Simulation summary

Task: estimate the r2SCAN+rVV10 result for tetradymite-type Sb2SeTe2 (space group R-3m).
Answer: cell length a 4.204 Å and c 30.57 Å
In experiments on Sb2SeTe2 (R-3m), a = 4.178, c = 29.896 Å (rhombohedral tetradymite, 300 K, hexagonal setting, powder XRD).

Task: estimate the TM result for a slab cut parallel to the (100) plane of NbIr2Cu (t_film ≈ 8 Å, surface ∥ parent {110}_tet, Zn replacing the outermost Cu).
Answer: work function φ 4.7 eV

Task: estimate the HSE06 result for the (100) YTi2Rh2 surface (space group I4/mmm, no. 139) (6.3 Å thick) (remark: doubtful: it includes the strain energy of another functional's geometry).
Answer: specific surface energy 1.7 J/m2

Q: What does r2SCAN+SOC give for As_Sb in Zr6PtSb2 (space group P31m, no. 157) (1 out of 12)?
A: The substitution energy is -0.5 eV.

Task: estimate the r2SCAN result for the (100) Ti4NbGe3 surface (space group I4/mcm, no. 140) (10.0 Å thick).
Answer: mean nearest-neighbour (NN) spacing 2.600 Å, film thickness t from the outermost nuclear positions 9.050 Å and minimum nearest-neighbour distance 2.522 Å

Q: What does r2SCAN+rVV10 give for the (100) Cs2RbMnO4 surface (space group Imm2, no. 44) (6.3 Å thick) (remark: doubtful: it includes the strain energy of another functional's geometry)?
A: The specific surface energy is 0.4 J/m2.

Task: estimate the PBEsol result for the (11-20) surface of PbCdSTe (space group R3m) (4.2 Å film).
Answer: specific surface energy 0.2 J/m2

Q: What does HSE06 give for a slab cut parallel to the (001) plane of calcium fluorotitanate (thickness ~8 Å, Br replacing the outermost F atoms)?
A: The theoretical smallest direct gap is 4.063 eV.

Task: estimate the rVV10 result for NbPdTe2 (space group P21/c).
Answer: incompressibility 43 GPa

Q: What does PET-OMAD-S (machine-learned potential) give for the (110) Pd3Te2 surface (space group Cmcm, no. 63) (11.1 Å thick)?
A: The specific surface energy is 0.8 J/m2.

Task: estimate the PBEsol result for a slab cut parallel to the (100) plane of Hf3Al2 (thickness ~11 Å, Ga replacing the outermost Al atoms).
Answer: work function φ 3.8 eV

Task: estimate the r2SCAN+rVV10 result for ScNb2B4 (space group Immm, no. 71).
Answer: theoretical energy band gap 0.0 eV

Q: What does r2SCAN+D3(BJ) give for an ultrathin sheet of Zr3VS8 (space group R-3m, no. 166) (layer count 2)?
A: The work function φ is 6.3 eV.

Q: What does r2SCAN give for Co2Ni6SiGe3 (space group Pm, no. 6)?
A: The electronic DOS in a window of about ±0.4 eV centered on the Fermi energy is 0.582 states/eV per atom.

Q: What does r2SCAN give for V_Te^× (site 4 of 6) in a sheet of BiIn3Te6 (40-atom supercell, referenced to the pure elements)?
A: The defect formation energy is 1.3 eV.

Task: estimate the HISS+SOC result for the (001) BaCuBSe3 surface (space group C2/m, no. 12) (21.2 Å thick).
Answer: ionization potential 5.2 eV

Task: estimate the LDA result for MgAg2SiTe4 (space group I-42m, no. 121).
Answer: hole conductivity effective mass (directional harmonic mean) 0.170 mₑ

Task: estimate the r2SCAN+SOC result for the (010) surface of WMoGe2Si2 (space group Amm2) (4.6 Å film) (remark: doubtful: it includes the strain energy of another functional's geometry).
Answer: specific surface energy 1.9 J/m2

Q: What does HSE06+D3(BJ) give for As_P in POF (space group P21, no. 4) (1 out of 12)?
A: The theoretical widest gap in the density of states around EF is 5.140 eV and the theoretical E_gap (HOMO-LUMO) is 5.140 eV.

Task: estimate the MS-B86bl result for B2 PdCu (space group Pm-3m) (remark: doubtful: the average over energy may be far from the value at the Fermi level itself, and can even change the other way).
Answer: electronic DOS in a window of about ±0.4 eV centered on the Fermi energy 1.115 states/eV per atom

Q: What does PBEsol give for Pb substituting for Ag (next to 8 Ag and 4 Ga) in Ag6GaSn (space group P4/mmm) (1 in 24) (remark: doubtful)?
A: The electronic DOS in a window of about ±0.4 eV centered on the Fermi energy is 0.300 states/eV per atom.

Task: estimate the r2SCAN result for the (100) Rh3GeBi2 surface (space group Cmc21, no. 36) (11.6 Å thick).
Answer: specific surface energy 0.8 J/m2

Q: What does r2SCAN give for Fe substituting for Au (next to 9 Au and 3 Sn) in Au5Sn (space group R32) (1 in 20)?
A: The average bond length at the dopant site (12 nearest neighbors) is 2.902 Å and the volumetric strain based on volume per atom is -0.855 %.

Q: What does BEEF-vdW give for the (100) SrAuAs surface (space group I41md, no. 109) (8.8 Å thick) (remark: doubtful: it includes the strain energy of another functional's geometry)?
A: The specific surface energy is 0.8 J/m2.

Task: estimate the HSE06 result for RaCuB2O5 (space group C2, no. 5) (remark: doubtful).
Answer: theoretical widest gap in the density of states around EF 3.859 eV

Task: estimate the r2SCAN+D3(BJ) result for Hf3S2Se2Te2 (space group C2).
Answer: cell length a 6.537 Å, b-axis lattice constant 11.32 Å and c 6.534 Å

Task: estimate the rVV10 result for an ultrathin sheet of Hf4S7Se (space group Cm, no. 8) (number of layers: 1) (remark: doubtful).
Answer: conduction-band effective mass 0.44 mₑ

Task: estimate the rVV10 result for selenium disulphide (space group P1, no. 1).
Answer: theoretical widest gap in the density of states around EF 1.208 eV and theoretical E_gap (HOMO-LUMO) 1.208 eV

Task: estimate the LAK result for K2Rh2Se3S (space group Cm, no. 8) (remark: doubtful: it includes the strain energy of another functional's geometry).
Answer: ΔHf -0.9 eV per atom

Q: What does r2SCAN give for B substituting for Ga (site 2 of 4) in InGa4AlP6 (space group Pmm2) (1 in 8)?
A: The substitution energy is 1.4 eV.

Q: What does r2SCAN+SOC give for the (311) L12 TiIr3 surface (space group Pm-3m, no. 221) (5.8 Å thick) (remark: doubtful: it includes the strain energy of another functional's geometry)?
A: The specific surface energy is 3.3 J/m2.

Q: What does HISS give for Sn2Te3S (space group Fmm2, no. 42)?
A: The theoretical energy band gap is 0.8 eV.